| Formula | Space group | Case | Method | Remark | Result | lab value |
|---|---|---|---|---|---|---|
| SrV2O6 | C2/m | (010) surface, 7.3 Å film | r2SCAN+D3(BJ) | - | ionization energy 6.57 eV | - |
| SnPb3 | I-42d, #122 | - | MS2 | doubtful: the cell and its end members may not have kept one structure | ΔH_mix from the I41/amd end members Sn and Pb 9.549 meV/atom | - |
| ZrMoN2 | P31m, #157 | - | hybrid DFT (HSE06) | - | calculated energy gap 0.32 eV | - |
| 3R-ScCuO2 | - | - | DFT (r2SCAN) | - | atomic volume 12.8 Å³/atom | volume = 12.75 Å³/atom (diffraction) |
| FrMnSb | P4/nmm, #129 | neutral vacant Mn site, relative to the pure elements, supercell of 24 atoms | DFT (r2SCAN) | - | formation enthalpy 1.87 eV | - |
| LaUW2B8 | Amm2, #38 | - | AM05 | doubtful: it includes the strain energy of another functional's geometry | E_mix (ref. UWB4 and LaWB4, both Cmmm) 21.30 meV/atom | - |
| YWN3 | C2/m, #12 | (010) surface, film 3.6 angstroms in thickness | r2SCAN+SOC | - | γ_surf 1.20 J/m^2 | - |
| HfSnS2Te2 | P2/m, #10 | - | r2SCAN+rVV10 | doubtful: it includes the strain energy of another functional's geometry | enthalpy of formation -0.80 eV per atom | - |